compound & space group & theory & cell volume per atom [Å^3/atom] & experiment \\
\hline
triclinic CaNbO$_4$ & P$\bar{1}$ & r²SCAN & 14.1 & - \\
tetragonal Fe$_4$CoSi & P4/mmm & r²SCAN & 11.2 & - \\
orthorhombic (BrOF$_2$)(PF$_6$) & Pna2$_1$ & r²SCAN+rVV10 & 13.1 & - \\
rhombohedral Sc$_2$O$_3$ (scandium sesquioxide) & R$\bar{3}$c & r²SCAN & 11.7 & Sc2O3 (Ia-3): volume 11.89 Å³/atom (296 K, diffraction) \\